Calculated properties

Compound	Symmetry	System	experiment	Theory	Remark	Result
Al4In3N8Sc	#5	nitrogen-site phosphorus (P_{N}) (site 1 of 4), sublattice concentration 1/16	-	DFT (PBEsol)	-	theoretical max. energy gap near E_F 0.995 eV; theoretical E_LUMO − E_HOMO 0.995 eV
Ir2IBr5	P1	-	-	HSE06 hybrid DFT	doubtful: it includes the strain energy of another functional's geometry	E_form -0.51 eV per atom
Pd9WZn2	#123	-	-	PET-MAD-S 1.6 (machine-learned potential)	-	G_H 69.51 GPa; E_Hill 182.4 GPa; C11 231.7 GPa; C12 129.5 GPa; C13 129.5 GPa; C33 215.4 GPa
Al2Nb3	#127	(100) face, film 10.4 angstroms in thickness	-	DFT (PBEsol)	-	DOS near E_F (about ±0.2 eV) 0.784 states/eV per atom
ilmenite-type magnesium metagermanate	#148	magnesium-site molybdenum (Mo_{Mg}), sublattice concentration 1/8	undoped MgGeO3 (Pbca): optical gap 5.68 eV (polycrystal, 295 K, diffuse reflectance)	r²SCAN+rVV10	-	theoretical max. energy gap near E_F 3.398 eV; theoretical E_LUMO − E_HOMO 0.000 eV
BeInAlSe4	I-4	neutral Al-on-Be antisite, 56-atom cell, from the pure elements	-	TM	doubtful: it includes the strain energy of another functional's geometry	energy of formation 0.60 eV
FeLiO3	#148	neutral lithium on the iron site (Li_{Fe}), 40-site supercell	-	PBEsol+SOC	-	total spin magnetic moment of the cell 2.997 μB; max. atomic spin moment m_s 2.063 μB; largest magnitude of the atomic orbital moment μ_L 0.005 μB
CoGaMn2	#216	gallium-site silicon (Si_{Ga}), sublattice concentration 1/8	-	r2SCAN meta-GGA	-	DOS near E_F (about ±0.4 eV) 0.345 states/eV per atom; spin polarisation near the Fermi level 21.81 %; total spin magnetic moment of the cell 65 μB; max. atomic spin moment m_s 3.608 μB
HfSnS2Te2	Cm	As substituting for Te (site 3 of 3), 1 in 12	-	r2SCAN meta-GGA	-	substitutional energy 1.14 eV
FePd3	#194	iron-site copper (Cu_{Fe}), sublattice concentration 1/6	-	r²SCAN+rVV10	-	DOS near E_F (about ±0.4 eV) 0.743 states/eV per atom; spin polarisation near the Fermi level -41.00 %; total spin magnetic moment of the cell 22 μB; max. atomic spin moment m_s 3.576 μB
Ca2O3V	#12	-	-	r2SCAN meta-GGA	-	max. atomic spin moment m_s 2.315 μB
scandium triiodide (ScI3)	-	freestanding sheet	-	DFT-LDA	-	VBM depth below vacuum 6.50 eV
RbMnP	P4/nmm	neutral P vacancy, 24-atom cell	-	HSEsol	-	DOS near E_F (about ±0.4 eV) 0.407 states/eV per atom; spin polarisation near the Fermi level 20.91 %
CoFeNi6	#63	-	-	r2SCAN meta-GGA	-	density 9.031 g/cm³; average nearest-neighbor distance 2.452 angstrom; cell length a 4.951 angstrom; unit-cell parameter b 14.02 angstrom; length of lattice vector c 4.948 angstrom; mean bond length at the Co site for 12-fold coordination 2.472 angstrom
Sc5In2Al	I4/mmm	neutral Sc interstitial, 32-atom cell, from the pure elements	-	SevenNet-l3i5 (machine-learned potential)	-	energy of formation 1.43 eV
PtRhSr4	#15	-	-	vdW-DF2	doubtful: it includes the strain energy of another functional's geometry	E_form -0.69 eV per atom